Computed values

Task: estimate the SevenNet-0 (machine-learned potential) result for Nb12WO33 (space group C2) (+1% biaxial strain in the (100) plane).
Answer: total energy per atom referenced to zero strain 1.805 meV per atom and mean biaxial stress (tension positive) 1.989 GPa

Q: What does LAK give for Sc3IrO6 (space group R-3, No. 148)?
A: The calculated band-gap energy is 2.63 eV.

Task: estimate the MS0 result for As2O2Se (space group I4/mmm, No. 139).
Answer: volume per atom 14.2 Å³ per atom

Q: What does HSE06+D3 give for ScBr2I (space group C2/m) (-1.2% biaxial strain in the (001) plane)?
A: The calculated minimum direct energy gap is 3.805 eV, the orientationally averaged effective hole mass (harmonic average) is 0.772 mₑ, the total energy per atom referenced to zero strain is 1.542 meV per atom and the mean biaxial stress (tension positive) is -0.555 GPa.

Experimentally, C2H4N4 (P21/c) has a = 3.787, b = 12.409, c = 9.118 Å (single crystal, 200 K, single-crystal X-ray diffraction, on the paper's own axes).
Q: What does r2SCAN+D3(BJ) give for C2H4N4 (space group P21/c)?
A: The cell parameter along the b axis is 12.14 Å, the c lattice constant is 9.142 Å, the crystal density is 1.375 g/cm3, the average nearest-neighbor distance is 1.112 Å and the β angle of the conventional unit cell is 90.83 degrees.

Task: estimate the r2SCAN+D3(BJ) result for V3TeSe (space group Cmcm, No. 63).
Answer: ΔHf -0.42 eV/atom

Q: What does DFT-r2SCAN give for Zr2PdAg3Al2 (space group P3m1)?
A: The volume per atom is 18.2 Å³ per atom.

Q: What does revTPSS give for Nb4Ti4Ru4Al3Ga (space group P-43m, No. 215)?
A: The total magnetic moment per atom is 0.45 μB per atom.